Zr8C7Te2 (P-3m1)
functional: r²SCAN
formation energy: -0.97 eV per atom

Sc3AsS3 (I4_132)
functional: r2SCAN+rVV10
formation energy: -2.03 eV per atom

Y6WO12 (R-3)
functional: r2SCAN+rVV10
formation energy: -3.68 eV per atom
experimental value: formation enthalpy -3.6515 eV/atom

Cu2HgSiTeS3 (Cm)
functional: HSE06
formation energy: -0.42 eV per atom

Zr5In12Sn3 (I4/m)
functional: r²SCAN
formation energy: -0.32 eV per atom

Ca7Mg16GeF48 (C2)
functional: r2SCAN0
formation energy: -3.93 eV per atom

Bi2GeWO8 (P-1)
functional: r²SCAN
formation energy: -1.78 eV per atom

Nb5C6 (Cmmm)
functional: r²SCAN
formation energy: -0.20 eV per atom

Ru2O2F5 (P-1)
functional: r²SCAN
formation energy: -1.63 eV per atom

NaGeTaO5 (C2/c)
functional: B3LYP
formation energy: -2.51 eV per atom

Ag2HfI2Cl4 (P-1)
functional: r2SCAN+rVV10
formation energy: -1.23 eV per atom

Nd2Zr2O7 (Fd-3m)
functional: r²SCAN
formation energy: -3.75 eV per atom
experimental value: formation enthalpy -967.24 kcal/mol (298 K)

Co2GeO6 (P4_2/mnm)
functional: r²SCAN
formation energy: -1.30 eV per atom

MgCl2·2H2O (C2/m)
functional: r2SCAN+rVV10
formation energy: -1.51 eV per atom
experimental value: formation enthalpy -1280 kJ/mol for MgH4(ClO)2 (298.15 K, solution calorimetry)

ZnGa5HfN7 (C222)
functional: r²SCAN
formation energy: -0.74 eV per atom

Sr3Ir (Cmcm)
functional: rev-vdW-DF2
formation energy: -0.20 eV per atom